DFT results

When rhombohedral NiP2 in R-3 is calculated with DFT-r2SCAN, the cell volume per atom is 16.1 Å³ per atom. As measured, NiP2 (C2/c) has a volume of 14.59 Å³/atom (diffraction). We ran r²SCAN+rVV10 on rhombohedral GaAgCs2F6 in R-3m and found that its cell volume per atom is 17.5 Å³ per atom. We ran DFT-r2SCAN on monoclinic GeSe2O6 in P21/c and found that its magnetic moment is 0.00 μB per atom. When orthorhombic PdTiGe in Pnma is calculated with DFT-r2SCAN, the crystal density is 8.12 g cm⁻³, the ΔE vs. competing phases is -77 meV atom⁻¹, the atomisation energy per atom is 4.96 eV atom⁻¹ and the density of states at the Fermi energy is 0.11 per eV per atom.